Calculated properties

* hcp rhenium: DFT-PBEsol V/N 14.6 Å³/atom [measured: volume 14.71 Å³/atom (diffraction)]
* alpha-calcium, (001) biaxial strain, ε = -4.5%: PET-OMAD-S (machine-learned potential) V/N 38.9 Å³/atom [measured: unstrained Ca (Fm-3m): volume 43.34 Å³/atom (diffraction)]
* wurtzite ZnS [P63mc], -3% biaxial strain in the (0001) plane: CHGNet 0.3.0 (machine-learned potential) V/N 19.6 Å³/atom [measured: unstrained ZnS (P63mc): volume 19.81 Å³/atom (diffraction)]
* Ta2GeSi3 [P4mm]: DFT (r2SCAN) V/N 14.9 Å³/atom
* SiC (silicon carbide) [P3m1]: DFT-PBEsol V/N 10.8 Å³/atom [measured: SiC (R3m): volume 10.35 Å³/atom (diffraction)]
* B2 ruthenium aluminide, (111) biaxial strain, ε = -1.5%: PET-OMat-S (machine-learned potential) V/N 13.3 Å³/atom [measured: unstrained RuAl (Pm-3m): volume 13.39 Å³/atom (diffraction)]
* PdS [P42/mmc]: DFT-PBE V/N 19.3 Å³/atom [measured: PdS (P42/m): volume 17.07 Å³/atom (diffraction)]
* silicon-I, under 1.5 GPa pressure: PET-MAD-S 1.6 (machine-learned potential) V/N 19.8 Å³/atom [measured: Si (Fd-3m) at ambient pressure: volume 20.02 Å³/atom (diffraction)]
* YLiTe₂ [R-3m]: DFT (LDA) V/N 26.5 Å³/atom
* VZrGe₂ [P4/mmm]: DFT-PBEsol V/N 17.7 Å³/atom
* GaInO₃ II, under uniaxial strain of -0.8% in the [0001] direction: DFT-PBEsol V/N 11.5 Å³/atom [measured: unstrained GaInO3 (P63/mmc): volume 11.42 Å³/atom (diffraction)]
* BAs [Fmm2]: GFN1-xTB (tight binding) V/N 17.6 Å³/atom [measured: BAs (F-43m): volume 13.63 Å³/atom (diffraction)]
* Ti₄CN₃ [P4/mmm]: WC V/N 9.5 Å³/atom
* ZrSiC2 [R3m], at 10 GPa: DFT-PBEsol V/N 12.4 Å³/atom
* C15 TaV2 [Fd-3m], +2% biaxial strain in the (001) plane: DFT-PBEsol V/N 14.8 Å³/atom [measured: unstrained TaV2 (Fd-3m): volume 15.29 Å³/atom (diffraction)]
* BeF2 [P6222]: DFT-PBEsol V/N 12.3 Å³/atom [measured: volume 12.43 Å³/atom (diffraction)]
* YScSb2 [P4/mmm]: DFT-PBEsol V/N 26.7 Å³/atom
* B2 cobalt aluminide [Pm-3m], (001) biaxial strain, ε = +0.8%: DFT-PBE V/N 11.7 Å³/atom
* HgBeS₂ [P-4m2]: PET-OMAD-S (machine-learned potential) V/N 19.0 Å³/atom
* Heusler AlCu₂Ti: DFT (LDA) V/N 12.8 Å³/atom [measured: volume 13.66 Å³/atom (diffraction)]
* body-centered cubic molybdenum, under 7.5 GPa pressure: spline MEAM (force field) V/N 15.4 Å³/atom [measured: Mo (Im-3m) at ambient pressure: volume 15.57 Å³/atom (diffraction)]
* Ge5Si [I-4m2]: DFT-PBEsol V/N 22.3 Å³/atom
* B₂PSb [R3m], under uniaxial strain of +1.5% in the [0001] direction: DFT-PBEsol V/N 14.8 Å³/atom
* zinc-blende boron phosphide, under uniaxial strain of +0.8% in the [001] direction: DFT (r2SCAN) V/N 11.7 Å³/atom [measured: unstrained BP (F-43m): volume 11.68 Å³/atom (diffraction)]
* purple plague (AuAl2) [Fm-3m], at 5 GPa: DFT (r2SCAN) V/N 17.4 Å³/atom [measured: AuAl2 (Fm-3m) at ambient pressure: volume 18.00 Å³/atom (diffraction)]
* ordered W₀.₇₅Mo₀.₂₅ [P4/mmm]: DFT (r2SCAN) V/N 15.8 Å³/atom
* ordered Mg₀.₅Zn₀.₅O [R-3m], (0001) biaxial strain, ε = +1.5%: PET-MAD-S 1.6 (machine-learned potential) V/N 9.7 Å³/atom
* rock-salt hafnium mononitride: optB86b-vdW V/N 11.5 Å³/atom [measured: volume 11.53 Å³/atom (diffraction)]
* cubic rhenium trioxide [Pm-3m]: RPBE V/N 13.9 Å³/atom [measured: volume 13.02 Å³/atom (diffraction)]
* Be [P63/mmc], +0.75% biaxial strain in the (10-10) plane: DFT-PBEsol V/N 7.9 Å³/atom [measured: unstrained Be (P63/mmc): volume 8.11 Å³/atom (diffraction)]
* zinc-blende AlP [F-43m], +1% uniaxial strain along [111]: GFN1-xTB (tight binding) V/N 21.6 Å³/atom
* AlB2-type hafnium diboride, under 10 GPa pressure: DFT (r2SCAN) V/N 9.5 Å³/atom [measured: HfB2 (P6/mmm) at ambient pressure: volume 9.90 Å³/atom (diffraction)]